Within HSE06, La3Sc2Si3O9N3 [#167] is found to have a calculated VBM–CBM gap of 1.78 eV. Within r2SCANh, KNaGe2O5 [#14] is found to have a calculated VBM–CBM gap of 4.75 eV. SbB4As3O16 [#81] was studied in an optimally tuned hybrid with spin-orbit coupling, where its calculated VBM–CBM gap equals 7.27 eV. Within HSE06, RbTlAt4 [I4mm] is found to have a calculated VBM–CBM gap of 1.78 eV. Within HSE06, AlSbSe4 [#23] is found to have a calculated VBM–CBM gap of 2.01 eV. Within HSE06+D3, BiInF8 [C2/m] is found to have a calculated VBM–CBM gap of 5.11 eV. Within HSE06, InSiAsO6 [#163] is found to have a calculated VBM–CBM gap of 4.76 eV. MgSc2HfTe6 [#162] was studied in r2SCAN+rVV10, where its calculated VBM–CBM gap equals 0.67 eV. CaMgPO3N [#62] was studied in HSE06, where its calculated VBM–CBM gap equals 5.65 eV. Within HSEsol, Y7Cu16Sc8AsTe32 [Cm] is found to have a calculated VBM–CBM gap of 0.84 eV. P2Te3 [#14] was studied in HSE06, where its calculated VBM–CBM gap equals 1.51 eV. Cs2Pt2In [#166] was studied in r2SCAN+rVV10, where its calculated VBM–CBM gap equals 0.00 eV. Li3SiTe3 [#162] was studied in DD-r2SCANH with spin-orbit coupling, where its calculated VBM–CBM gap equals 2.41 eV. Na3BiO4 [#13] was studied in r²SCAN, where its calculated VBM–CBM gap equals 1.66 eV. In the lab, it shows a band gap of 2.61 eV (monoclinic, powder). KNi2TiO3(AsO4) [#148] was studied in r2SCAN+U+rVV10, where its calculated VBM–CBM gap equals 3.22 eV. Nb3Co3CuInSn2 [Imm2] was studied in HSE06, where its calculated VBM–CBM gap equals 0.78 eV. Tl2ThBr6 [P21/c] was studied in HSE06, where its calculated VBM–CBM gap equals 4.52 eV. Within r²SCAN, Zr8Al5N4 [#176] is found to have a calculated VBM–CBM gap of 0.00 eV. PbBi2S4 [#166] was studied in HSE06 with spin-orbit coupling, where its calculated VBM–CBM gap equals 0.71 eV. Y13Ir3O24 [#148] was studied in HSE06, where its calculated VBM–CBM gap equals 4.03 eV. Al7BN8 [Cm] was studied in r²SCAN, where its calculated VBM–CBM gap equals 4.34 eV. Within HSE06, antifluorite Rb2O [Fm-3m] is found to have a calculated VBM–CBM gap of 2.78 eV. Within r2SCAN+U, Ni2AlTaO6 [#146] is found to have a calculated VBM–CBM gap of 3.95 eV. TmMg2 [#63] was studied in r²SCAN (remark: 4f levels left out), where its calculated VBM–CBM gap equals 0.00 eV. Within HSE06, KCu2PS4 [#154] is found to have a calculated VBM–CBM gap of 2.95 eV. LiBa4Ta3N8 [#14] was studied in r²SCAN, where its calculated VBM–CBM gap equals 2.70 eV. Within GW (G0W0 from r2SCAN), wurtzite BP [#186] (start: r²SCAN) is found to have a calculated VBM–CBM gap of 1.91 eV. As measured, BP (F-43m) has a band gap of 2.0 eV (300 K). In12Ga11Ge2P23 [Pm] was studied in r2SCANh, where its calculated VBM–CBM gap equals 0.62 eV. Within r²SCAN, WMo3C2 [Pc] is found to have a calculated VBM–CBM gap of 0.00 eV. Within r²SCAN, NiP [#61] is found to have a calculated VBM–CBM gap of 0.00 eV. Mg7Be8InS16 [#1] was studied in r2SCANh, where its calculated VBM–CBM gap equals 1.50 eV. ordered Sr0.5Ca0.5F2 [#123] was studied in HSE06, where its calculated VBM–CBM gap equals 9.06 eV.